According to r²SCAN, trigonal GaAl5P3As3 [P3m1, No. 156] ((0001) in-plane biaxial strain of -2%) has an average volume per atom of 21.0 Å^3/atom.

According to PBE+D3(BJ), hexagonal WMoP2Cl2 [P-6m2, No. 187] has a lattice parameter a of 3.007 angstrom, a lattice constant c of 12.85 angstrom, a volumetric mass density of 6.810 g/cm3, a mean nearest-neighbor separation of 2.496 angstrom, a smallest first-neighbour distance of phosphorus of 2.466 angstrom and a largest P–ligand distance in the first coordination shell of 2.466 angstrom.

At the GGA-PBEsol level, monoclinic In2AlGaO6 [Cm, No. 8] ((001) in-plane biaxial strain of +1.5%) shows a calculated Eg (direct) of 1.867 eV.

At the PET-MAD-S 1.6 (machine-learned potential) level, tetragonal Pb3S2Se [I4/mmm, No. 139] shows an E_form of -0.69 eV/atom.

At the GGA-PBEsol level, rhombohedral Hf2Zr2WC5 [R-3m, No. 166] shows a lattice parameter a of 3.230 angstrom, a lattice constant c of 39.66 angstrom, a volumetric mass density of 10.89 g/cm3, a mean nearest-neighbor separation of 2.269 angstrom, a smallest first-neighbour distance of zirconium of 2.310 angstrom and a largest Zr–ligand distance in the first coordination shell of 2.323 angstrom.

At the GGA-PBE level, Mg3ZnO4 [R-3m] (-2% biaxial strain in the (0001) plane) shows a me* of 0.35 m₀.

According to MACE-MPA-0 (machine-learned potential), an ultrathin sheet of WTe2 (uniaxial strain of +2% in the sheet plane, transverse to the shortest primitive vector) has an elastic strain energy of 3.954 meV per atom and an in-plane uniaxial stress (+ tensile, − compressive) of 1.713 N/m.

At the GGA-PBEsol level, rhombohedral Sn2Zn3O5 [R3m, No. 160] (remark: doubtful: the gap is so narrow that the bands may be inverted) shows a directionally averaged hole effective mass (harmonic mean) of 0.511 m₀.

According to PET-OMat-S (machine-learned potential), TaVCN [P31m] (-1.5% uniaxial strain along [11-20]) has an average volume per atom of 10.0 Å^3/atom.

At the vdW-DF-C09 level, MoSe3 [Imma] shows a density of states within about 0.4 eV of the Fermi energy of 0.634 states/eV per atom.

According to GGA-PBE, trigonal Ge2Sn [P3m1, No. 156] has a volumetric mass density of 5.242 g/cm3, a mean nearest-neighbor separation of 2.598 angstrom, a lattice parameter a of 4.265 angstrom, a lattice constant c of 21.23 angstrom and a mean Sn-site bond distance (CN = 4) of 2.699 angstrom.

At the PBEsol+D3(BJ) level, rhombohedral Sb [R-3m] shows an average volume per atom of 28.0 Å^3/atom. In experiments on it, the volume is 30.14 Å³/atom (diffraction).

At the GGA-PBE level, rhombohedral GaAlN2 [R3m, No. 160] (remark: without LO-TO splitting) shows a top zone-centre optical mode of 692 cm-1.

At the MACE-MPA-0+D3(BJ) (machine-learned potential) level, tetragonal SnGeSe4 [P-421m, No. 113] shows an average volume per atom of 25.3 Å^3/atom.

According to DFT-LDA, tetragonal ZrWO5 [I4mm, No. 107] (at 5 GPa) has a ΔV/V0 of -3.637 %.

At the GGA-PBE level, HgZnS2 [P63mc] (at 1.5 GPa) shows a directionally averaged hole effective mass (harmonic mean) of 0.177 m₀.

According to GGA-PBEsol, Si3Ge2Sn [P3m1] (+1% uniaxial strain along [1-100]) has a density of states within about 0.2 eV of the Fermi energy of 0.077 states/eV per atom.

According to GGA-PBEsol, tetragonal Pb2SnSe2Te [I4mm, No. 107] (-0.75% uniaxial deformation along [100]) has an average volume per atom of 29.5 Å^3/atom.

According to GGA-PBE, rock-salt YbSe ((001) in-plane biaxial strain of +2%) has an average volume per atom of 26.2 Å^3/atom. As measured, unstrained YbSe (Fm-3m) has a volume of 22.67 Å³/atom (diffraction).

At the r²SCAN level, orthorhombic NaRhVO4 [Pnma, No. 62] shows a largest local spin magnetic moment μ_spin of 1.250 μB.

At the GW (G0W0 from PBE) level, trigonal Ga3P2As [P3m1, No. 156] shows a calculated band gap of 1.78 eV.

At the DFT-LDA level, tetragonal GeSb2Se2Te2 [I-4m2, No. 119] shows an E_form of -0.03 eV/atom.

According to SevenNet-l3i5 (machine-learned potential), orthorhombic Cs2Pb2I3Br3 [Pmm2, No. 25] has a frequency of the lowest Γ-point optical mode (negative values denote imaginary frequencies) of -36.63 cm-1.

According to PET-OMat-S (machine-learned potential), In2PAs [P-4m2] has a frequency of the lowest Γ-point optical mode (negative values denote imaginary frequencies) of 59.31 cm-1.

At the GGA-PBEsol level, rhombohedral ScZnAlO4 [R3m, No. 160] ((0001) in-plane biaxial strain of -3.6%) shows a lattice parameter a of 3.098 angstrom, a lattice constant c of 25.99 angstrom, a volumetric mass density of 4.641 g/cm3, a mean nearest-neighbor separation of 1.907 angstrom, a smallest first-neighbour distance of zinc of 1.936 angstrom and a largest Zn–ligand distance in the first coordination shell of 1.946 angstrom.

According to rev-vdW-DF2, PtTe2 [P-3m1] (+2% uniaxial strain along [0001]) has an average volume per atom of 25.4 Å^3/atom. Measurements on unstrained PtTe2 (P-3m1) find a volume of 24.43 Å³/atom (diffraction).

At the PET-OMAD-S (machine-learned potential) level, trigonal Ag2W3O9 [P-3m1, No. 164] shows an elastic stiffness constant C44 of 152.4 GPa, a νH of 0.322, a longitudinal wave velocity of the polycrystalline aggregate of 6.434 km/s, a transverse sound velocity vt of the polycrystalline aggregate of 3.298 km/s and a Debye temperature ΘD from the average sound velocity of 475.4 K.

According to MACE-MPA-0 (machine-learned potential), rhombohedral Cd2TiGeO6 [R3, No. 146] has a Hill shear modulus of 46.25 GPa, an E_Hill of 125.3 GPa, an elastic stiffness constant C11 of 264.4 GPa, an elastic stiffness constant C12 of 130.2 GPa, an elastic stiffness constant C13 of 82.56 GPa and an elastic stiffness constant C33 of 200.9 GPa.

According to PBE+U, monoclinic Mn3CuP4O16 [Pm, No. 6] has an E_form of -2.30 eV/atom.

At the GGA-PBE level, tetragonal K2HgTiTe4 [I-42m, No. 121] ((001) in-plane biaxial strain of -1.5%) shows an elastic strain energy of 1.877 meV per atom and a mean in-plane normal stress in the tension-positive convention of -0.548 GPa.

According to rigid-ion Morse (force field), Ca2CuFeO4 [P4/mmm] (+1.2% biaxial strain in the (001) plane) (remark: doubtful: it relaxed to a cell whose proportions differ from the given one's by over 8%) has an average volume per atom of 11.5 Å^3/atom.

At the HSE06@PBE level, cubic AgAl5Se8 [F-43m, No. 216] ((001) in-plane biaxial strain of -3%) shows a calculated band gap of 1.78 eV.